famatinite Cu3SbS4 in I-42m, applied [110]–[001] shear of +1.5% by GGA-PBEsol (remark: doubtful) → resistivity at 300 K 78.7 μΩ cm
Sc2GaN3 in Immm, in the Sc2InN3 lattice by rev-vdW-DF2 → calculated smallest direct gap 1.630 eV
CaCuSe2 in P4/mmm by DFT-LDA → calculated band gap 0.00 eV
ordered Sc0.25Al0.5Ga0.25N in R-3m by GGA-PBEsol → elastic constant C33 550.1 GPa, elastic constant C44 146.9 GPa, Poisson's ratio (Hill average) 0.214, longitudinal speed of sound in a polycrystal 9.621 km/s, transverse speed of sound in a polycrystal 5.802 km/s, elastic Debye temperature 907.8 K
hexagonal lanthanum oxide in P-3m1, 5 GPa by DFT-LDA → calculated smallest direct gap 3.792 eV [measured: La2O3 (C-form, Ia-3): optical gap 5.6 eV (film, onset of strong absorption, UV absorption edge)]
TaAl in P-3m1 by GGA-PBEsol (remark: without LO-TO splitting) → highest zone-center phonon 342 cm-1
rock salt scandium monoselenide by r²SCAN → elastic constant C44 26.50 GPa, Drude plasma energy (mean over directions) 6.023 eV, resistivity times mean free path, ρλ (mean over directions) 9.532 10⁻¹⁶ Ω m², Poisson's ratio (Hill average) 0.283, longitudinal speed of sound in a polycrystal 5.414 km/s, transverse speed of sound in a polycrystal 2.977 km/s
rock-salt PbSe in Fm-3m by GGA-PBEsol (remark: without LO-TO splitting) → highest zone-center phonon 44 cm-1 [measured: zone-centre TO phonon 44 cm⁻¹ (300 K)]
Ga3P2As in I-4m2 by PET-OMAD-S (machine-learned potential) → shear modulus (Hill average) 42.63 GPa, Young's modulus (Hill average) 107.1 GPa, elastic constant C11 138.0 GPa, elastic constant C12 27.47 GPa, elastic constant C13 54.22 GPa, elastic constant C33 110.9 GPa
titanium nitride (TiN), ε = +2.4% along [111], all other strain components zero by GGA-PBEsol → resistivity at 300 K 16.2 μΩ cm [measured: unstrained TiN (face-centred cubic, Fm-3m): resistivity 25 μΩ cm (298 K)]
chromium (Cr) in Im-3m, 4 GPa by MEAM (force field) → volume 11.7 Å³/atom [measured: Cr (Im-3m) at ambient pressure: volume 11.99 Å³/atom (diffraction)]
hexagonal niobium diboride, 6 GPa by GGA-PBE → volume 9.1 Å³/atom
vanadium diantimonide (VSb2) in I4/mcm, in the TiSb2 lattice by GGA-PBEsol → magnetic moment 0.06 μB/atom
diyttrium carbide (Y2C) in R-3m, +3% axial strain in the [0001] direction by r²SCAN (remark: without LO-TO splitting) → highest zone-center phonon 398 cm-1
TiWN in P3m1 by PET-MAD-S 1.6 (machine-learned potential) → shear modulus (Hill average) 92.22 GPa, Young's modulus (Hill average) 248.4 GPa, elastic constant C11 442.5 GPa, elastic constant C12 180.4 GPa, elastic constant C13 198.7 GPa, elastic constant C33 395.6 GPa
ordered Ga0.5Al0.5N in P4/mmm, 10 GPa by GW (G0W0@PBEsol) → calculated band gap 2.70 eV